Calculated properties

Q: What does r²SCAN give for a (11-20)-oriented Cd3S2Se surface in No. 164 (film 5.8 angstroms in thickness)?
A: The work function is 5.0 eV.

Q: What does PBE+SOC give for a two-dimensional crystal of Ta2WS6?
A: The work function is 5.8 eV.

Task: estimate the LDA result for the (001) surface of GdSb in Fm-3m (9.2 Å film).
Answer: work function 4.2 eV

Task: estimate the LDA result for a (100)-oriented LiZrSiP surface in No. 129 (film 5.3 angstroms in thickness).
Answer: work function 4.3 eV

Task: estimate the PBE+D3(BJ) result for a two-dimensional crystal of Hf3TaSSe7 in No. 8 (2-layer slab).
Answer: work function 5.0 eV

Q: What does r²SCAN give for a (10-10)-oriented ThRhGa surface in No. 189 (film 6.1 angstroms in thickness)?
A: The work function is 2.8 eV.

Task: estimate the rev-vdW-DF2 result for a (001)-oriented ordered NiGe0.5Si0.5 surface in No. 11 (film 17.0 angstroms in thickness).
Answer: work function 4.7 eV

Task: estimate the BLYP result for a (001)-oriented Ru2Al3 surface in No. 139 (film 21.4 angstroms in thickness).
Answer: work function 2.7 eV

Task: estimate the PBEsol result for a (0001)-oriented Bi-I surface (film 11.6 angstroms in thickness).
Answer: work function 4.3 eV
In experiments on Bi (R-3m), the work function is 4.17 eV (mean of literature values, contact potential).

Task: estimate the optB88-vdW result for the (001) surface of RuO2 in P42/mnm (4.6 Å film).
Answer: work function 4.7 eV
As measured, RuO2 (P42/mnm) has a work function of 5 eV.

Q: What does LDA give for a (10-10)-oriented TiSe surface in No. 194 (film 5.8 angstroms in thickness)?
A: The work function is 4.1 eV.

Task: estimate the PBEsol result for the (11-20) surface of ZnSnN2 in P-6m2 (3.6 Å film).
Answer: work function 4.5 eV
Experiment gives ZnSnN2 (Pna21) a work function of 4.04 eV (film, (001) face, UPS).

Task: estimate the r²SCAN result for a (110)-oriented NiCu2Al surface in No. 216 (film 8.1 angstroms in thickness).
Answer: work function 4.8 eV

Task: estimate the rev-vdW-DF2 result for a two-dimensional crystal of ZrSnTe4 in No. 10 (2-layer slab).
Answer: work function 5.4 eV

Q: What does PBEsol give for a (100)-oriented rutile VO2 surface in No. 136 (film 11.3 angstroms in thickness)?
A: The work function is 5.8 eV.
Experimentally, VO2 (P21/c) has a work function of 4.81 eV.

Q: What does PBEsol give for the (10-10) surface of LiC6 in P6/mmm (11.2 Å film)?
A: The work function is 5.6 eV.

Task: estimate the PBE result for the (100) surface of NbPSe in Immm (5.1 Å film).
Answer: work function 4.6 eV

Task: estimate the PBEsol result for S substituting for Cl in a sheet of YCl (12.5% S) (remark: doubtful).
Answer: work function 4.3 eV

Q: What does PBE give for a slab model of the (10-11) surface of Sb (approx. thickness 11 Å, Sn instead of the outermost Sb) (remark: doubtful: the cells may differ in a second way, such as a distortion that only some of them made, so their differences needn't come from the stated change)?
A: The work function is 4.4 eV.

Task: estimate the PBEsol result for a two-dimensional crystal of Y3I2Cl.
Answer: work function 4.5 eV

Q: What does r²SCAN give for the (100) surface of Mo2SiGe in P21 (14.8 Å film)?
A: The work function is 4.3 eV.

Task: estimate the PBEsol result for a (100)-oriented TiTaGe2Si2 surface in No. 5 (film 6.5 angstroms in thickness).
Answer: work function 4.4 eV

Task: estimate the LDA result for a two-dimensional crystal of vulcanite CuTe in No. 59 (2-layer slab).
Answer: work function 4.8 eV

Task: estimate the PBEsol result for the (001) surface of TaMo2 in Cmcm (4.5 Å film).
Answer: work function 4.5 eV

Q: What does r2SCAN+D3(BJ)-ATM give for the (110) surface of MoRu in Pm-3m (8.8 Å film)?
A: The work function is 4.7 eV.

Task: estimate the PBE result for the (100) surface of PtCuAl4 in I422 (6.1 Å film).
Answer: work function 4.4 eV

Task: estimate the PBE result for a (11-20)-oriented delta-WN surface in No. 187 (film 7.1 angstroms in thickness).
Answer: work function 4.5 eV
Measurements on WN (phase not stated) find a work function of 5 eV.

Q: What does PBE give for the (001) surface of Co2GaAs in P21 (9.4 Å film)?
A: The work function is 4.5 eV.

Q: What does PBE give for a (0001)-oriented beta-Sn3N4 surface (film 8.7 angstroms in thickness)?
A: The work function is 5.7 eV.

Q: What does HSE03 give for a two-dimensional crystal of GeSb2Se4 in No. 160 (2-layer slab) (remark: doubtful: the step to a band edge, which was taken from another method's bands, may not hold here)?
A: The work function is 4.8 eV.

Task: estimate the PBE+D4 result for the (110) surface of HgZnO2 in Cmmm (12.2 Å film).
Answer: work function 5.7 eV

Q: What does LDA give for a (111)-oriented CuAl3 surface in No. 221 (film 4.5 angstroms in thickness)?
A: The work function is 4.5 eV.